{"formula": "HfGe3", "sg": "Cmcm", "xc": "r2SCAN", "formation energy [eV/atom]": -0.25}
{"formula": "Ba2PdMoTe4", "sg": "P4_2/mcm", "xc": "r2SCAN", "formation energy [eV/atom]": -0.91}
{"formula": "RaAg2Au4", "sg": "I4/mmm", "xc": "r2SCAN", "formation energy [eV/atom]": -0.30}
{"formula": "Ca3Al2As4", "sg": "C2/m", "xc": "r2SCAN+rVV10", "formation energy [eV/atom]": -1.15}
{"formula": "La2TiWS6", "sg": "P4/mcc", "xc": "r2SCAN+rVV10", "formation energy [eV/atom]": -1.64}
{"formula": "β-Fe2O(PO4)", "xc": "HSE06", "formation energy [eV/atom]": -2.05}
{"formula": "CoWO4(CO2)", "sg": "Pc", "xc": "r2SCAN+U+rVV10", "formation energy [eV/atom]": -1.75}
{"formula": "TaGaC", "sg": "Ama2", "xc": "r2SCAN", "formation energy [eV/atom]": -0.42}
{"formula": "Cs2BaMo2O8", "sg": "R-3m", "xc": "r2SCAN+U", "formation energy [eV/atom]": -2.42, "experimental value": "formation enthalpy -3067 kJ/mol (298.15 K, solution calorimetry)"}
{"formula": "IrV2O7", "sg": "Pa-3", "xc": "r2SCAN+rVV10", "formation energy [eV/atom]": -1.96}
{"formula": "WRe4OsC4", "sg": "P-6m2", "xc": "r2SCAN", "formation energy [eV/atom]": 0.02}
{"formula": "LuMoGe", "sg": "Pnma", "xc": "r2SCAN", "formation energy [eV/atom]": -0.57}